compound	symmetry	functional	formation energy [eV/atom]	expt.
rhombohedral CaSe$_{2}$Sn	R$\bar{3}$m	r2SCAN+rVV10	-1.33	-
orthorhombic copper(I) chromite	Pnma	r2SCAN+U	-1.57	CuCrO2 (delafossite 3R, R-3m): formation enthalpy -670.8 kJ/mol (powder, 298 K, third-law analysis of literature emf data with measured heat capacity)
marcasite-type osmium diantimonide	-	r2SCAN+rVV10	-0.06	formation enthalpy -22.2 kJ/mol (powder, high-temperature direct synthesis calorimetry)
tetragonal B$_{2}$Pt$_{4}$Sn	I4/mcm	DFT-r2SCAN	-0.21	-
RbSO2F	P21/m	r2SCAN+rVV10	-1.95	-
hexagonal As$_{2}$CsSnZn$_{4}$	P$\bar{6}$m2	DFT-r2SCAN	-0.27	-
tetragonal AlLiTi$_{2}$Zn$_{2}$	P4/mmm	DFT-PBEsol	-0.26	-
hexagonal Au$_{3}$Bi$_{2}$Pb	P$\bar{6}$m2	DFT-r2SCAN	-0.02	-
rhombohedral elemental gallium	R$\bar{3}$m	r2SCAN+rVV10	0.09	-
Cu2Ge	P4/nmm	DFT-PBEsol	0.02	-
TiGeO3	R-3	DFT-r2SCAN	-2.45	-
monoclinic S$_{2}$SeZr$_{2}$	C2/m	DFT-r2SCAN	-1.73	-
tetragonal KSeTe	P4$_{1}$2$_{1}$2	r2SCAN+rVV10	-0.69	-
cubic rhenium(VI) oxide	Pm$\bar{3}$m	DFT-r2SCAN	-1.76	ReO3 (cubic, Pm-3m): formation enthalpy -610.9 kJ/mol (298 K)
AgNbMoO6	Cm	DFT-r2SCAN	-2.07	-
tetragonal Ge$_{2}$LaNiZn	I$\bar{4}$m2	r2SCAN+rVV10	-0.66	-
orthorhombic potassium sulfocyanide	Pbcm	DFT-r2SCAN	-0.53	formation enthalpy -200.2 kJ/mol (298 K)
PtBeSi	Pnma	DFT-PBE	-0.52	-
CaZnSi	F-43m	DFT-r2SCAN	-0.29	-
rhombohedral AlIO$_{3}$Ti	R$\bar{3}$	DFT-r2SCAN	-2.77	-
trigonal MnO$_{2}$Zn	P3m1	r2SCAN+U	-1.82	-
orthorhombic Ho$_{2}$O$_{7}$ScTa	Imma	DFT-r2SCAN	-3.70	-
orthorhombic As$_{2}$CsPdTl	Cmcm	r2SCAN+rVV10	-0.41	-
rhombohedral BSe$_{2}$Ta$_{2}$	R$\bar{3}$m	r2SCAN+D4	-0.92	-
orthorhombic HgPbTbTl$_{5}$	Immm	DFT-PBEsol	-0.13	-
cubic BPd	P2$_{1}$3	DFT-r2SCAN	0.24	-
MgBeIn2Te5	P1	DFT-r2SCAN	-0.57	-
hexagonal MoP$_{4}$V$_{3}$	P6$_{3}$/mmc	DFT-r2SCAN	-0.87	-
cubic Cs$_{3}$SbSe$_{3}$	P2$_{1}$3	r2SCAN+rVV10	-1.16	-
monoclinic Ba$_{2}$N$_{3}$V	Cc	r2SCAN+rVV10	-1.20	-
monoclinic La$_{4}$N$_{2}$Se$_{3}$	C2/c	r2SCAN+rVV10	-2.16	-
Li3AlF6	R-3	DFT-r2SCAN	-3.45	Li3AlF6 (rhomb): formation enthalpy -3376.5 kJ/mol (298 K)